tetragonal BaRb₂I₄ (space group I4̄2d, #122); r2SCAN+rVV10; mean atomic volume 43.2 Å3/atom
CHNCl4 (space group P-1); r2SCAN+D4; magnetic moment per atom 0.00 μB per atom
cubic PbBaLi₂ (space group Fm3̄m, #225); r2SCAN; formation energy per atom -0.48 eV atom⁻¹
monoclinic lithium metasilicate (space group C2/m, #12), start: r²SCAN; G0W0@r2SCAN; lowest direct QP gap from one-shot GW starting from r2SCAN 10.86 eV; offset of the smallest direct gap above the band gap in G0W0 starting from r2SCAN 0.32 eV
tetragonal ThSr₂F₈ (space group I4/mmm, #139), without spin polarization; r2SCAN+rVV10; bulk elastic modulus 53 GPa
calcite-type iron borate; r2SCAN+U with spin-orbit coupling; magnetic canting angle θ 0.75 degrees; weak ferromagnetic moment per magnetic atom 0.063 Bohr magnetons
Cs2CoPd2Se4 (space group Fmmm); r2SCAN+rVV10; mean atomic volume 27.9 Å3/atom
tetragonal BiLi (space group P4/mmm, #123); r2SCAN; mean atomic volume 23.9 Å3/atom
orthorhombic PtCs₂As₂ (space group Cmcm, #63); B3LYP; calculated bandgap energy 1.87 eV
orthorhombic VCuF₇ (space group Imma, #74); r2SCAN+U; volumetric mass density 3.23 g/cc
tetragonal thorium oxysulfide (space group P4/nmm, #129); a fit to the RPA's screening (on r2SCAN's bands); inverse screening radius 1.41 Å⁻¹
hexagonal iron mononitride (space group P6₃mc, #186); r2SCAN; magnetic moment per atom 0.00 μB per atom
triclinic MnNiYLaO₆ (space group P1̄, #2); r2SCAN; magnetic moment per atom 0.50 μB per atom
TiReF8 (space group Cmmm); HSE06; magnetic moment per atom 0.00 μB per atom
cubic cesium manganese fluoride; r2SCAN+U; max. atomic moment 4.31 Bohr magnetons; saturation magnetization 0.00 T; energy advantage of parallel spin alignment over the best alternative arrangement -22 meV per magnetic atom; vs observed: ordered moment = 4.77 μB (for Mn, 10 K, neutron powder diffraction)
monoclinic W₃Ni₂K₈O₁₆ (space group C2, #5); r2SCAN+U; volumetric mass density 3.64 g/cc; E_hull (compound itself excluded from the hull) 57 meV/atom
tetragonal CrBe₂O₃ (space group P4₂/mmc, #131), transition: Néel; r2SCAN+U fit to orders, mean field; mean-field T_N from exchange constants fitted to magnetic orderings 1981 K
rhombohedral lanthanum borate (space group R3̄c, #167); GW (G0W0@r2SCAN); calculated bandgap energy 7.07 eV
monoclinic calcium bromide iodide (space group C2/m, #12); r2SCAN+rVV10; mean atomic volume 40.1 Å3/atom
monoclinic IrAu₄O₄ (space group C2/m, #12); r2SCAN; formation energy per atom 0.07 eV atom⁻¹
rhombohedral silver metavanadate (space group R3̄, #148); r2SCAN+U; formation energy per atom -1.72 eV atom⁻¹
hexagonal GaMgSc (space group P6₃/mmc, #194); r2SCAN; mean atomic volume 19.2 Å3/atom
tetragonal ZnCu (space group I4₁/amd, #141); r2SCAN; volumetric mass density 8.59 g/cc; E_hull (compound itself excluded from the hull) 11 meV/atom; cohesive energy (E_coh) 2.78 eV atom⁻¹; DOS at EF 0.23 per eV per atom; vs observed: ZnCu (zhanghengite, Pm-3m): density = 8.32 g/cm³ (calculated from X-ray cell)
rhombohedral EuSeO₃ (space group R3m, #160); r2SCAN+U, with Eu²⁺ and U = 5 eV; energy position of the first unoccupied 4f state from r²SCAN+U 11.2 eV; r2SCAN+U energy of the highest occupied 4f state 0.3 eV
monoclinic HfAlLi₃O₅ (space group Cm, #8); HSE06; calculated bandgap energy 5.34 eV
tetragonal Al₂RhRe₂ (space group I4/mmm, #139), without spin polarization; r2SCAN; shear elastic modulus 143 GPa; tensile modulus 361 GPa
orthorhombic lithium metaborate (space group Cmc2₁, #36); r2SCANh; mean atomic volume 9.4 Å3/atom; vs observed: LiBO2 (P21/c): volume = 9.26 Å³/atom (diffraction)
TmMg2 (space group P63/mmc); PBE; volumetric mass density 4.75 g/cc; E_hull (compound itself excluded from the hull) -5 meV/atom; DOS at EF 0.99 per eV per atom
Zn2SnSeS3 (space group Cm); HSE06; formation energy per atom -0.68 eV atom⁻¹
rhombohedral ScTeI (space group R3m, #160); HSE06; calculated bandgap energy 1.94 eV
Y2Mg3Rh8Bi3 (space group Pm-3m); r2SCAN; max. atomic moment 0.22 Bohr magnetons; saturation magnetization 0.07 T; modulus of the electron spin polarization P(EF) 5 %; energy advantage of parallel spin alignment over the best alternative arrangement 1.3 meV per magnetic atom
tetragonal Bi₂PbO₄Cl (space group P4/mmm, #123); HSE06+D3; magnetic moment per atom 0.00 μB per atom